Computed values

We ran PBEsol on tetragonal TaRuRhAl (No. 99) (on the lattice of TaRuCoAl) and found that its density of states within about 0.2 eV of the Fermi level is 0.665 states/eV per atom, its mean Fermi velocity is 3.202 10⁵ m/s, its Drude plasma energy (mean over directions) is 4.582 eV, its Drude plasma energy (in the basal plane) is 5.428 eV, its Drude plasma energy (along c) is 2.010 eV and its resistivity times mean free path, ρλ (mean over directions) is 9.395 10⁻¹⁶ Ω m².

We ran rev-vdW-DF2 on trigonal IrTe<sub>2</sub> (No. 164) and found that its density of states within about 0.2 eV of the Fermi level is 0.597 states/eV per atom, its mean Fermi velocity is 5.708 10⁵ m/s, its Drude plasma energy (mean over directions) is 4.990 eV, its Drude plasma energy (in the basal plane) is 5.422 eV, its Drude plasma energy (along c) is 3.986 eV and its resistivity times mean free path, ρλ (mean over directions) is 12.96 10⁻¹⁶ Ω m². As measured, it has a plasma energy of 4.84 eV (roughly, in the basal plane, at 300 K, by optical reflectance, on a single crystal) and a plasma energy of 4.84 eV (single crystal, in the basal plane, 300 K, reflectance).

We ran r²SCAN+rVV10 on TaZrTi2Si4 (Pmmm) and found that its density of states within about 0.2 eV of the Fermi level is 0.514 states/eV per atom.

We ran PBEsol on rhombohedral NiCo<sub>3</sub>Si<sub>4</sub> (No. 146) and found that its density of states within about 0.2 eV of the Fermi level is 0.389 states/eV per atom.